DFT results

| Crystal | Symmetry | System | Method | Remark | Result | experimental value |
|---|---|---|---|---|---|---|
| delafossite CuScO₂ | R3̄m, rhombohedral | - | mTASK | - | calculated widest gap near the Fermi level 3.192 eV; calculated gap between filled and empty levels 3.192 eV | optical gap = 3.88 eV (3-layer polytype, powder, UV-vis absorption spectra) |
| SnCdCu₂Te₄ | I4̄2m, tetragonal | - | TM | - | calculated widest gap near the Fermi level 0.277 eV; calculated gap between filled and empty levels 0.068 eV | - |
| BaZrO3 | I4/mcm | Sn substituting for Zr, 1 in 8 | GGA-PBEsol | - | lattice constant a 5.891 Å; lattice constant c 8.359 Å; mean distance from the doped site to its 6 nearest neighbours 2.079 Å; change in volume per atom -0.478 % | - |
| AlNi₂P(010) slab | P2₁/c, monoclinic | t_film = 13.6 Å | HSE06 | - | density of states within about 0.2 eV of the Fermi level 0.264 states/eV per atom | - |
| YInO3 | P63cm | Fe substituting for In, 1 in 6 | r²SCAN | - | substitution energy 0.43 eV | - |
| B1 USb(110) slab | - | t_film = 8.6 Å | LDA | - | surface energy 1.49 J/m2 | - |
| Mg₂SiTe₄ | I4̄2m, tetragonal | Sb_{Te}, on 1 of 20 sublattice sites | HSE03 | - | calculated widest gap near the Fermi level 1.209 eV; calculated gap between filled and empty levels 1.209 eV; net spin moment of the cell 1 μB; largest spin moment on one atom 0.503 μB | - |
| Ni₄LaGe₂ | I4/mcm, tetragonal | - | MACE-MPA-0 (machine-learned potential) | - | formation energy -0.50 eV/atom | - |
| SrRuFeGe2 | I-4m2 | (100) surface, 6.1 Å film | GGA-PBEsol | - | work function 3.82 eV | - |
| WAs₂ | C2/m, monoclinic | Ga_{W}, on 1 of 12 sublattice sites | r²SCAN | - | density of states within about 0.4 eV of the Fermi level 0.392 states/eV per atom | - |
| Al₃YO₆ | - | (100)-oriented slab, roughly 10 angstroms thick, using the ordered phase's crystallographic axes, outermost aluminum atoms replaced by scandium | HISS | - | calculated smallest direct gap 2.714 eV | - |
| Cu₇Ni | P2/m, monoclinic | neutral V_{Cu} (site 2 of 5), 32-atom supercell, Ni-rich conditions | HSE06 | doubtful: it includes the strain energy of another functional's geometry | formation energy 1.09 eV | - |